DFT results

Compound; Symmetry; Functional; Bulk modulus K [GPa]; measured
ScVO3; Ibca; DFT-r2SCAN; 197; -
Rh2TaGa; I4/mmm; DFT-r2SCAN; 243; -
Na2TeO4; Pbcn, No. 60; r²SCAN+rVV10; 76; -
SnGe2As3; C2/m, No. 12; r²SCAN+rVV10; 33; -
Cd(NO3)(OH)·H2O; Pbca, No. 61; r²SCAN+rVV10; 19; -
LiAgV2O4F4; P2/c; r²SCAN+rVV10; 75; -
Sc3Pd4; R-3, No. 148; DFT-r2SCAN; 121; -
o-MoRuP; -; r²SCAN+rVV10; 284; -
SnSe2; I4/mcm, No. 140; r²SCAN+rVV10; 54; -
SrNiIr; Imma, No. 74; DFT-r2SCAN; 120; -
Sc3Zr2In3; P63/mcm, No. 193; DFT-r2SCAN; 79; -
LiBiGe3Te5; R3m, No. 160; DFT-r2SCAN; 31; -
Ag2CdSiSeS3; Pmn21, No. 31; r²SCAN+rVV10; 60; -
AgSi2P3; Cc; r²SCAN+rVV10; 96; -
Sc2CuSi2; C2/m, No. 12; DFT-r2SCAN; 115; -
Li2MgPb; Fm-3m, No. 225; r²SCAN+rVV10; 34; -
LaNi4B; P6/mmm; DFT-r2SCAN; 155; -
Er2Rh9B6; P6/mmm, No. 191; DFT-r2SCAN; 222; -
SrZrNi2As2; P63/mmc, No. 194; DFT-r2SCAN; 105; -
Tb4Co2C3; P2/m, No. 10; DFT-r2SCAN; 96; -
Mg3(PO4)2; P-1; DFT-r2SCAN; 106; Mg3(PO4)2 (chopinite (Mg-sarcopside), Mg3(PO4)2-II, P21/c): bulk modulus = 81.6 GPa (powder, 300 K, synchrotron energy-dispersive XRD)
Zr4CuAl; P4/mmm, No. 123; DFT-r2SCAN; 105; -
Hf6CO2; P-31m, No. 162; DFT-r2SCAN; 179; -
SrHfZr2N4; R3m, No. 160; DFT-r2SCAN; 208; -
Sc5Ga2Sb2; Cmce; DFT-r2SCAN; 77; -
CaPtGa5; P4/mmm, No. 123; DFT-r2SCAN; 76; -
V2OsC; P63/mmc, No. 194; DFT-r2SCAN; 305; -
BaCdCl4; P4/nbm; r²SCAN+rVV10; 34; -
LiSb3O8; C2/c, No. 15; DFT-r2SCAN; 139; -
Fe5Co2; C2/m; DFT-r2SCAN; 194; -
ScSe2S; Cmcm, No. 63; r²SCAN+D4; 60; -
K3NaSe2; P21/m, No. 11; r²SCAN+rVV10; 22; -